First-principles data

Q: What does HISS give for a (0 0 1) slab of orthorhombic calcium metaplumbate (space group #62) (8.5 Å thick)?
A: The calculated minimum vertical band gap is 2.100 eV.

Task: estimate the rMS-RPBEl result for a (1 1 0) slab of tetragonal HgSb2 (space group #141) (8.2 Å thick).
Answer: calculated minimum vertical band gap 0.534 eV

Q: What does LDA give for a (1 0 1) slab of tetragonal Ca3W2N6 (space group #139) (11.4 Å thick)?
A: The calculated minimum vertical band gap is 0.484 eV.

Q: What does HSE06 give for the (11-20) surface of In3GaP2Sb2 (space group R3m) (8.6 Å film)?
A: The calculated minimum vertical band gap is 1.635 eV.

Experimentally, ZnTiO3 (R-3) has a band gap of 3.06 eV.
Q: What does HSE06 give for orthorhombic zinc metatitanate (space group #36)?
A: The calculated minimum vertical band gap is 4.189 eV.

Task: estimate the HSE06 result for cubic TiRhCuSn (space group #216).
Answer: calculated minimum vertical band gap 1.567 eV and hole conductivity effective mass (directional harmonic mean) 0.598 m0

Task: estimate the HSE03+SOC result for the (010) surface of Cs2NaVO4 (space group P21/m) (12.3 Å film).
Answer: calculated minimum vertical band gap 4.801 eV

Q: What does r2SCAN give for monoclinic RbAgHgTe2 (space group #12)?
A: The calculated minimum vertical band gap is 0.480 eV.

Task: estimate the HSE06 result for a (1 0 0) slab of orthorhombic AlBiO4 (space group #65) (6.5 Å thick).
Answer: calculated minimum vertical band gap 0.858 eV

Task: estimate the HISS result for a (1 1 0) slab of tetragonal Ti2FePtSb2 (space group #122) (6.4 Å thick).
Answer: calculated minimum vertical band gap 0.861 eV

Q: What does PBEsol give for a (11-20) slab of trigonal RbLiPdF6 (space group #149) (5.2 Å thick)?
A: The calculated minimum vertical band gap is 0.956 eV.

Q: What does r2SCAN give for a film with its surfaces parallel to the (110) planes of plumbic oxide (thickness t ≈ 9 Å)?
A: The calculated minimum vertical band gap is 0.660 eV.

When ZnSe (zincblende, F-43m) is measured, the band gap is 2.67 eV.
Q: What does HSEsol give for ZnSe (space group R3m)?
A: The calculated minimum vertical band gap is 2.319 eV.

Q: What does HISS give for CeRu4Sn6 (space group I-42m)?
A: The calculated minimum vertical band gap is 0.414 eV.

Task: estimate the PBEsol result for rhombohedral Cs2InBiI6 (space group #148).
Answer: calculated minimum vertical band gap 0.462 eV

Q: What does HISS give for a (1 0 0) slab of monoclinic NaLiZnO2 (space group #12) (5.3 Å thick)?
A: The calculated minimum vertical band gap is 4.123 eV.

Task: estimate the LDA result for ScGeBiTe4 (space group R3m).
Answer: calculated minimum vertical band gap 0.687 eV

Task: estimate the HSE06 result for a (1 1 0) slab of tetragonal ordered In0.5Al0.5Bi (space group #122) (9.3 Å thick).
Answer: calculated minimum vertical band gap 0.904 eV

Task: estimate the HSE06 result for a (11-20) slab of rhombohedral HfTeH2 (space group #160) (10.6 Å thick).
Answer: calculated minimum vertical band gap 1.594 eV

Task: estimate the HSE06 result for a (1 0 0) slab of K2NiF4-type dibarium stannate (10.4 Å thick).
Answer: calculated minimum vertical band gap 3.662 eV

Task: estimate the r2SCAN+D4 result for orthorhombic MgZn2S2Te (space group #44).
Answer: calculated minimum vertical band gap 1.865 eV

Q: What does LDA give for a sheet of Ca2PbI6 (space group P-31m) (1 layer)?
A: The calculated minimum vertical band gap is 3.490 eV.

Q: What does HSE06 give for a (0 1 0) slab of monoclinic ordered GeS0.4Se0.2Te0.4 (space group #8) (7.9 Å thick)?
A: The calculated minimum vertical band gap is 0.977 eV.

Task: estimate the HSE06+D3 result for a sheet of SnZrBr6 (space group C2/m) (1 layer).
Answer: calculated minimum vertical band gap 2.735 eV and hole conductivity effective mass (directional harmonic mean) 0.286 m0

Task: estimate the HISS result for monoclinic Tl2HfSe3 (space group #11).
Answer: calculated minimum vertical band gap 1.574 eV

Task: estimate the HISS result for the (010) surface of Cs2LiSb (space group Cmcm) (8.7 Å film).
Answer: calculated minimum vertical band gap 0.735 eV

Q: What does PBEsol give for orthorhombic ordered In0.6Al0.4As0.8Sb0.2 (space group #44)?
A: The calculated minimum vertical band gap is 0.177 eV.

Q: What does HSE06 give for the (010) surface of Sc4BBr3Cl2 (space group C2/m) (7.2 Å film) (remark: doubtful)?
A: The calculated minimum vertical band gap is 0.423 eV.

Measurements on bulk Y2O3 (cubic, Ia-3) find a band gap of 5.6 eV.
Task: estimate the OFR2 result for a (10-11) slab of A-type yttrium sesquioxide (space group #164) (22.1 Å thick).
Answer: calculated minimum vertical band gap 0.647 eV

Task: estimate the HSE06 result for a (0 1 0) slab of monoclinic ordered InCl0.6I0.4 (space group #12) (7.2 Å thick) (remark: doubtful: the cell's symmetry or starting geometry may have kept it from a lower structure).
Answer: calculated minimum vertical band gap 1.928 eV

Measurements on CdI2 (P63mc) find a smallest direct gap of 3.8 eV (at an unstated temperature, by optical reflectivity, on a single crystal).
Task: estimate the HSEsol result for an isolated sheet of 12H-cadmium diiodide (space group #164) (1-layer-thick film).
Answer: calculated minimum vertical band gap 3.590 eV

Task: estimate the PBEsol result for a (0 0 1) slab of monoclinic CaZnP (space group #12) (18.8 Å thick).
Answer: calculated minimum vertical band gap 0.856 eV